Zn2SnPbAs2Sb2 (P1) was studied in r²SCAN, where its volume equals 29 Å³/atom.
Within r²SCAN, YGa3 (Pm-3m) is found to have a volume of 19 Å³/atom.
Within PBEsol, ordered Sn₀.₅Ge₀.₅Pb₂ (Cm) is found to have a volume of 37 Å³/atom.
Within optPBE-vdW, Se5 Te1 Ti2 Zr1 (P3m1) (-3% isotropic strain within the (0001) plane) is found to have a volume of 24 Å³/atom.
Within PBEsol, Al1 Sc2 (P6₃/mmc) (+0.5% isotropic strain within the (101̄0) plane) is found to have a volume of 21 Å³/atom.
N1 Ni1 V3 (Pm3̄m) was studied in HSE06, where its volume equals 11 Å³/atom.
Within PBEsol, Au8 Hf1 (I4/mmm) is found to have a volume of 17 Å³/atom.
Bi1 Li1 Mn1 (P4/nmm) was studied in PET-OMat-S (machine-learned potential), where its volume equals 25 Å³/atom.
PtN2 (Pa-3) (-1.6% biaxial strain in the (001) plane) was studied in r²SCAN+D3(BJ)+SOC, where its volume equals 9 Å³/atom.
Within PBEsol, β-Mg₂SiO₄ (+3.6% isotropic strain within the (001) plane) is found to have a volume of 10 Å³/atom. In experiments on unstrained Mg2SiO4 (Imma), the volume is 9.61 Å³/atom (diffraction).
Within MACE-MPA-0 (machine-learned potential), Ag12NiIn3 (P4/mmm) (-2.4% uniaxial strain along [001]) is found to have a volume of 18 Å³/atom.
SrTlB2O6 (R-3) was studied in MACE-MPA-0 (machine-learned potential), where its volume equals 14 Å³/atom.